Experimentally, K2MoO4 (C2/m) has a volume of 18.21 Å³/atom (diffraction). Within HSE06, K2MoO4 in Fd-3m is found to have a mean atomic volume of 17.8 Å3/atom.
tetragonal CoRh2Sn in #139 was studied in r²SCAN, where its mean atomic volume equals 14.7 Å3/atom.
orthorhombic Br2P4S3 in #31 was studied in r²SCAN+D4, where its mean atomic volume equals 27.7 Å3/atom.
When NaZnSb (P4/nmm) is measured, the volume is 24.61 Å³/atom (diffraction). hexagonal sodium zinc antimonide in #186 was studied in r²SCAN, where its mean atomic volume equals 22.5 Å3/atom.
Within HSE06+D3, monoclinic BiClK2O2 in #13 is found to have a mean atomic volume of 22.9 Å3/atom.
orthorhombic Br2ClCsEu in #62 was studied in r²SCAN+rVV10, where its mean atomic volume equals 37.4 Å3/atom.
Within r²SCAN+rVV10, Ta3As2Te2 in R-3m is found to have a mean atomic volume of 21.2 Å3/atom.
PdSiBr7 in P-1 (no spin) was studied in r²SCAN+rVV10, where its mean atomic volume equals 30.8 Å3/atom.
Within r²SCAN+rVV10, Be3SiB2 in Ia-3 is found to have a mean atomic volume of 8.5 Å3/atom.
Within r²SCAN+rVV10, rhombohedral Bi2I10Sn5 in #166 is found to have a mean atomic volume of 40.2 Å3/atom.
Within r²SCAN+D4, tetragonal Cl6P in #87 is found to have a mean atomic volume of 35.6 Å3/atom.
Within r²SCAN+U, tetragonal BaO3V in #99 is found to have a mean atomic volume of 12.7 Å3/atom.
rhombohedral Li7Pt2Tm in #166 was studied in r²SCAN, where its mean atomic volume equals 17.2 Å3/atom.
cubic NiSbU in #216 was studied in PBE, where its mean atomic volume equals 21.8 Å3/atom.
orthorhombic Co4LiSe4 in #25 was studied in r²SCAN, where its mean atomic volume equals 19.2 Å3/atom.
Within PBE, Dy2O2IBr in Pmma is found to have a mean atomic volume of 27.9 Å3/atom.
Within r²SCAN+rVV10, Cs3Ag3Sb2 in R-3m is found to have a mean atomic volume of 36.2 Å3/atom.
Within r²SCAN+U+rVV10, Cs3MnCl5 in I4/mcm is found to have a mean atomic volume of 33.8 Å3/atom.
Within r²SCAN, orthorhombic Pd2RhTe2 in #63 (non-spin-polarized) is found to have a mean atomic volume of 19.3 Å3/atom.
Within vdW-DF-cx, monoclinic BClO3Si in #7 is found to have a mean atomic volume of 16.5 Å3/atom.
rhombohedral Co3Hf3SbTe3 in #160 was studied in r²SCAN+rVV10, where its mean atomic volume equals 21.1 Å3/atom.
Within r²SCAN+U, monoclinic CuF6FeNa in #7 is found to have a mean atomic volume of 12.1 Å3/atom.
Within r²SCAN, orthorhombic Co4NiPd in #38 is found to have a mean atomic volume of 11.5 Å3/atom.
Within r²SCAN+D4, cubic phosphorus pentachloride in #215 is found to have a mean atomic volume of 29.8 Å3/atom.
cubic Dy4Os7Sn6 in #229 was studied in r²SCAN, where its mean atomic volume equals 19.4 Å3/atom.
Within r²SCAN, GdMoO4Cl in C2/m is found to have a mean atomic volume of 17.8 Å3/atom.
Within r²SCAN, rhombohedral F6HgPb in #148 is found to have a mean atomic volume of 16.1 Å3/atom.
tetragonal B2SiTa4W in #140 was studied in PBE, where its mean atomic volume equals 13.8 Å3/atom.
Within r²SCANh, orthorhombic lithium aluminum selenide in #33 is found to have a mean atomic volume of 23.2 Å3/atom.
Within PBE, tetragonal Gd2HfO4Pt in #123 is found to have a mean atomic volume of 15.2 Å3/atom.
Within r²SCAN, orthorhombic BeCoP in #62 is found to have a mean atomic volume of 10.7 Å3/atom.
orthorhombic CeNi5Si2Sn in #63 was studied in r²SCAN, where its mean atomic volume equals 14.9 Å3/atom.